Within DD-r2SCANH, pyroxene-type BiGaO3 ([001] axis strained uniaxially by -2.4%) is found to have a computed E_g^dir of 3.894 eV. chalcopyrite CuInSe2 (space group I-42d) ([110] axis strained uniaxially by +0.8%) was studied in r2SCAN0, where its computed E_g^dir equals 1.610 eV. In experiments on unstrained CuInSe2 (I-42d), the band gap is 1.0 eV. Ba3Sc4O9 (space group R-3m) (keeping the Ba3Lu4O9 lattice) was studied in SCAN0, where its computed E_g^dir equals 5.794 eV. Within LDA, AsPO4 (space group Cmcm) (remark: doubtful: it relaxed to a cell whose proportions differ from the given one's by over 8%) is found to have a computed E_g^dir of 4.291 eV. Within HSEsol, Sr3Al2As4 (space group C2/c) (at 1.5 GPa) is found to have a computed E_g^dir of 1.696 eV. Within M11, Ga6Se5S (space group P3m1) (+1.6% uniaxial strain along [1-100]) is found to have a computed E_g^dir of 6.037 eV. Within HSE06, KSrI3 (space group Cmcm) (at 4 GPa) is found to have a computed E_g^dir of 4.752 eV. RbPtO6Cl (space group P312) (+0.5% uniaxial strain along [0001]) was studied in r2SCAN0+SOC, where its computed E_g^dir equals 4.381 eV. CdSnF6 (space group Fm-3m) (at 16 GPa) was studied in HISS, where its computed E_g^dir equals 7.237 eV. SrAsH (space group P2_1/m) (biaxially strained by +1.6% in the (010) plane) was studied in DD-RSH-CAM, where its computed E_g^dir equals 1.664 eV. Within TASK, ordered Ge0.5Si0.5C (space group P-6m2) ([1-100] axis strained uniaxially by +0.5%) is found to have a computed E_g^dir of 2.372 eV. Hf2PtNiGe2 (space group P-4m2) was studied in HSE06, where its computed E_g^dir equals 0.916 eV. Pb3Ge3S2Se2Te2 (space group Cm) (keeping the Sn3Ge3S2Se2Te2 lattice) was studied in GW (G0W0 from r2SCAN), where its computed E_g^dir equals 0.694 eV. Within HSE06, ordered Mg0.5Zn0.5O (space group I4_1/amd) (under uniaxial strain of -2.4% in the [001] direction, other dimensions fixed) is found to have a computed E_g^dir of 5.125 eV. Experimentally, Mg0.5Zn0.5O (alloy, P63mc) has a band gap of 4.5 eV (film). Within HSE06, In2O3 (space group C2/m) is found to have a computed E_g^dir of 2.204 eV. Experiment gives In2O3 (cubic, Ia-3) a band gap of 2.8 eV. Within CAM-B3LYP, CdO (space group R3m) is found to have a computed E_g^dir of 3.937 eV. Experiment gives CdO (Fm-3m) a smallest direct gap of 2.26 eV (polycrystal, optical, degenerate n-type, annealed at 900 C, Burstein shifted, photocurrent spectroscopy). Within LDA (VWN), Mg2SnSiN4 (space group I-42m) is found to have a computed E_g^dir of 1.872 eV. B3As2Sb (space group I-4m2) (at 2.5 GPa) was studied in HSE06, where its computed E_g^dir equals 1.542 eV. Within HSE06, Al3PAsSb (space group C222) (under uniaxial strain of -3% in the [010] direction, other dimensions fixed) is found to have a computed E_g^dir of 1.766 eV. ordered Sn0.4Ge0.6Se0.2Te0.8 (space group R3m) (biaxially strained by -0.8% in the (11-20) plane) was studied in optB88-vdW, where its computed E_g^dir equals 0.497 eV. NaAlAsH (space group P63mc) was studied in PBE0, where its computed E_g^dir equals 4.070 eV, its shear modulus (VRH average) equals 26.16 GPa, its modulus of elasticity (Hill average) equals 63.94 GPa, its elastic stiffness c11 equals 104.1 GPa, its elastic stiffness c12 equals 30.28 GPa and its elastic stiffness c13 equals 16.79 GPa. Cs2CdSnI6 (space group Fm-3m) was studied in PBEsol+D3, where its computed E_g^dir equals 1.321 eV. Within optB88-vdW, LiCuSc2Te4 (space group I-42m) is found to have a computed E_g^dir of 1.295 eV. α-Zr2N2S (under uniaxial strain of -2.4% in the [0001] direction, other dimensions fixed) was studied in r²SCAN, where its computed E_g^dir equals 1.910 eV. Within PBEsol, Zn4S2SeTe (space group P3m1) is found to have a computed E_g^dir of 0.275 eV. GeSi2 (space group Imma) (+0.5% uniaxial strain along [010]) was studied in HSE06, where its computed E_g^dir equals 1.533 eV. Within LDA, Janus SnSSe ([11-20] axis strained uniaxially by +2%) is found to have a computed E_g^dir of 0.893 eV. Cd4S2SeTe (space group P3m1) was studied in M11, where its computed E_g^dir equals 5.251 eV. ZnTlAlSeTe3 (space group P1) was studied in r2SCAN+SOC, where its computed E_g^dir equals 0.695 eV. ordered Ge0.125Si0.875 (space group P-4m2) (biaxially strained by +3% in the (001) plane) was studied in HSE06, where its computed E_g^dir equals 0.815 eV. Within r²SCAN, ordered Cs1.5K0.5Se (space group P-4m2) is found to have a computed E_g^dir of 2.171 eV. AlNbO4 (space group I-4m2) was studied in HSE06, where its computed E_g^dir equals 3.208 eV.